CaZn₁₀Al₂ (Fmmm), (111) face | DFT-r2SCAN (remark: on the first side of (111), C next to Zn, O to Al and Ca) | barrier to splitting adsorbed CO2 in r2SCAN 0.22 eV
Ga₁₆BiAs₁₁P₄ (I4̄2m) | r2SCANh | theoretical band gap 1.44 eV
MnGe₂Se₄ (R3̄m) | r2SCAN+rVV10 | volume 21.8 Å³/atom
Ba4Mg3Al5 (P63/mmc) | r2SCAN+rVV10 | formation energy -0.21 eV/atom
ordered Hf₀.₇₅Ti₀.₂₅C (Pm3̄m), v_C (q = 0) center, C-rich | DFT-r2SCAN | formation energy 0.85 eV
TiTaRu₂ (Fm3̄m), (110) face | DFT-r2SCAN (remark: on (110), O next to Ti, H to Ru and Ta) | energy of H2O's fragments side by side in r2SCAN -1.98 eV
CuBe₁₅S₁₆ (I4̄2m) | DFT-r2SCAN (remark: the magnetic order is undecided) | largest atomic moment 0.40 μB | magnetisation 0.02 T | lead of parallel spins over the best other order -6 meV per magnetic atom
Mn₂Ag₃ (P4/m) | DFT-r2SCAN | volume 16.8 Å³/atom
YAu (Cmcm) | DFT-r2SCAN | volume 23.8 Å³/atom [lab value: YAu (Pm-3m): volume 22.54 Å³/atom (diffraction)]
Pd₅HgSe (P4/mmm) | DFT-r2SCAN | shear modulus 43 GPa | Young's modulus 117 GPa
cubic PbTiO₃ (Pm3̄m) | DFT-HSE06 | theoretical least direct gap 2.73 eV | theoretical band gap with spin-orbit coupling 2.68 eV
Fe4Al3Si (I4/mmm) | DFT-r2SCAN | largest atomic moment 1.78 μB | magnetisation 0.00 T | size of the spin polarisation at Fermi level 0.00 % | lead of parallel spins over the best other order -36 meV per magnetic atom
Sc₄TiN₅ (Immm) | DFT-r2SCAN | bulk modulus 229 GPa
CuBe₂GaS₄ (I4̄), (110) face | DFT-r2SCAN | surface energy 1.11 J/m2
SrNiSn₂ (Cmcm) | r2SCAN+rVV10 | density 6.64 g/cm³ | energy above competing phases -9 meV/atom | cohesive energy 3.99 eV/atom | states at Fermi level 0.47 per eV per atom
BaAg₂Al₃ (P6/mmm) | DFT-r2SCAN | bulk modulus 68 GPa
Cu2ZnSnS4 (I-42m) | r2SCANh | theoretical least direct gap 1.06 eV | density 4.60 g/cm³ [lab value: density 4.567 g/cm³ (kesterite, powder, X-ray density, X-ray diffraction)]
vulcanite (CuTe) (Pmmn), (001) surface | DFT (LDA) | work function 4.59 eV
D019 Ni₃Sn, (101̄0) face | RPBE | adsorption energy of COOH by RPBE -0.39 eV | adsorption energy of HCOO by RPBE -0.94 eV | adsorption energy of COOH less that of HCOO by RPBE 0.554 eV
ScZrAs₂ (I4₁/amd) | DFT-r2SCAN | formation energy -1.46 eV/atom
Ba₂Co(PO₄)₂ (P2₁/c), compare: mixture | RPBE | volume in RPBE 15.79 Å³ per atom | formation energy in RPBE -2.299 eV per atom | largest moment on an atom in RPBE 2.50 μB [lab value: volume 14.55 Å³/atom (diffraction)]
Mg₃TeSe₂ (Cmc2₁), (010) face | r2SCAN+rVV10 | surface energy 0.53 J/m2
ScSb₃Te₆ (R3̄m) | r2SCAN+rVV10 | step in the vacuum level across a free layer 0.00 eV
Li₁₅Nb₁₆O₄₈ (R3) | DFT-r2SCAN | density 4.62 g/cm³ | energy above competing phases 24 meV/atom | cohesive energy 6.09 eV/atom | states at Fermi level 0.21 per eV per atom